Sr₂RaSe₃ [P-3m1, no. 164]
functional: DFT-HSE06
calculated smallest valence-to-conduction band separation at the same k-point: 3.37 eV
calculated band-gap energy (incl. SOC): 2.79 eV
calculated lowest direct bandgap including spin-orbit interaction: 3.19 eV

SnScLiF₆ [P312, no. 149]
functional: DFT-r2SCAN
calculated smallest valence-to-conduction band separation at the same k-point: 4.92 eV
calculated band-gap energy (incl. SOC): 4.69 eV

Rb2ReClF5 [I4mm]
functional: DFT-HSE06
calculated smallest valence-to-conduction band separation at the same k-point: 3.91 eV

PuAgK₂Cl₆ [P2₁/c, no. 14]
functional: r²SCAN+U
calculated smallest valence-to-conduction band separation at the same k-point: 2.00 eV
calculated band-gap energy (incl. SOC): 1.76 eV

NiRb₂Cl₆ [Fm-3m, no. 225]
functional: DFT-HSE06
calculated smallest valence-to-conduction band separation at the same k-point: 1.68 eV
calculated band-gap energy (incl. SOC): 1.63 eV

SnOHBr [C2/m, no. 12]
functional: r²SCAN+rVV10
calculated smallest valence-to-conduction band separation at the same k-point: 2.39 eV
calculated band-gap energy (incl. SOC): 2.32 eV

U₂Fr₂S₅ [Cmce, no. 64]
functional: DFT-HSE06
calculated smallest valence-to-conduction band separation at the same k-point: 1.97 eV

HfPbK₂Te₄ [P2/m, no. 10]
functional: DFT-HSE06
calculated smallest valence-to-conduction band separation at the same k-point: 0.96 eV
calculated band-gap energy (incl. SOC): 0.71 eV
calculated lowest direct bandgap including spin-orbit interaction: 0.81 eV

KSbOSe [Cc, no. 9]
functional: r²SCAN+rVV10
calculated smallest valence-to-conduction band separation at the same k-point: 2.04 eV
calculated band-gap energy (incl. SOC): 1.79 eV

LaKSe₄ [P4/nbm, no. 125]
functional: r²SCAN+rVV10
calculated smallest valence-to-conduction band separation at the same k-point: 1.66 eV

Cu2GeS3 [Cmc21]
functional: DFT-HSE06
calculated smallest valence-to-conduction band separation at the same k-point: 1.50 eV
calculated band-gap energy (incl. SOC): 1.47 eV
expt.: Cu2GeS3 (Cc): band gap 1.59 eV (exciton photoluminescence)

IrRhBa₂O₆ [C2/m, no. 12]
functional: DFT-HSE06
calculated smallest valence-to-conduction band separation at the same k-point: 0.81 eV